* Co₃Ni₂ [R3̄m, #166]: MACE-MPA-0 (machine-learned potential) energy of formation 0.01 eV per atom
* RuCo₅Ni₄ [Pm, #6]: DFT (r2SCAN) energy of formation 0.01 eV per atom
* MgLa₅Sc₂ [I4mm, #107], neutral Sc antisite on the Mg site, 32-atom cell: DFT-PBEsol density of states within about 0.4 eV of the Fermi level 1.343 states/eV per atom
* chalcopyrite ZnSnAs₂, Ge replacing Zn, 1 in 8: DFT (r2SCAN) lattice constant a 5.929 Å, lattice constant c 11.73 Å, mean distance from the doped site to its 4 nearest neighbours 2.508 Å, change in volume per atom 1.893 %
* V₂Mo [I4/mmm, #139]: hybrid DFT (HSE06) density of states within about 0.2 eV of the Fermi level 1.004 states/eV per atom, mean Fermi velocity 4.753 10⁵ m/s
* Al₆As₅Sb [P4̄m2, #115], Te replacing As (site 3 of 3), 1 in 20: DFT (r2SCAN) lattice constant a 4.092 Å, lattice constant c 17.27 Å, mean distance from the doped site to its 4 nearest neighbours 2.702 Å, change in volume per atom 0.842 %
* Sn₃Ge₃Se₅Te [P1, #1], neutral Sn antisite on the Ge site (next to 6 Se), 36-atom cell: r2SCAN+rVV10 theoretical widest gap near the Fermi level 0.254 eV, theoretical gap between filled and empty levels 0.254 eV
* V₄AlGa₅ [P1, #1]: DFT-PBEsol density of states within about 0.4 eV of the Fermi level 0.511 states/eV per atom, energy of mixing from V2Al3 and V2Ga3 in the C2/m structure -1.493 meV/atom
* HfNiGa [P-62m], (10-10) surface, 5.9 Å film: DFT (r2SCAN) mean distance to the nearest neighbour 2.522 Å, distance between the film's outermost nuclei 4.468 Å, shortest distance between two atoms 2.423 Å
* Sr₂SnGe₂ [P4/mbm, #127]: optB88-vdW density of states within about 0.4 eV of the Fermi level 0.458 states/eV per atom
* GeO₂ [Pna2₁, #33], (0 1 0)-oriented surface, 14.3 Å film: MACE-MPA-0 (machine-learned potential) surface energy 1.30 J/m²
* Ag₄Sn [I4/m, #87]: DFT (r2SCAN) energy of formation 0.02 eV per atom
* KNaPdS₂ [Cmc2₁, #36], (0 1 0)-oriented surface, 11.0 Å film: DFT-PBEsol electron affinity 3.35 eV
* rock-salt SnSe [Fm-3m]: DFT-PBEsol volume 26.2 Å³ per atom [measured: volume = 27.27 Å³/atom (diffraction)]
* Rb₄OBr₂ [I4/mmm, #139], (1 0 0)-oriented surface, 8.1 Å film: LAK electron affinity 1.67 eV
* Ir2ZnGa [Fm-3m]: HISS (remark: doubtful) density of states within about 0.4 eV of the Fermi level 0.202 states/eV per atom
* SrCaRhGa [R3m, #160], (112̄0)-oriented surface, 8.5 Å film: DFT-PBEsol work function 3.12 eV
* CaMnCl₆ [C2, #5], free-standing 2D crystal, 1 layer: hybrid DFT (HSE06) theoretical band gap 2.66 eV
* Ti2FePt [P4/mmm], Sc substituting for Ti, 1 in 16: DFT (r2SCAN) density of states within about 0.4 eV of the Fermi level 0.810 states/eV per atom
* In₂AlPSb₂ [I4̄m2, #119], (1 0 0)-oriented surface, 6.6 Å film: r2SCAN+D4 ionization potential 4.88 eV
* Sc₆PtP₂Se₃ [P1̄, #2], neutral Pt antisite on the P site, 36-atom cell: optPBE-vdW density of states within about 0.4 eV of the Fermi level 0.534 states/eV per atom
* Ge4S2SeTe [P21/m], (010) surface, 3.9 Å film: hybrid DFT (HSE06) (remark: doubtful: it includes the strain energy of another functional's geometry) surface energy 0.06 J/m²
* CoPt₂Cu₂ [R3̄m, #166], (101̄1)-oriented surface, 4.6 Å film: MACE-MPA-0 (machine-learned potential) surface energy 1.71 J/m²
* MgAu4Zn2Al [R-3m], (10-10) surface, 5.2 Å film: PBEsol+D3(BJ) work function 4.65 eV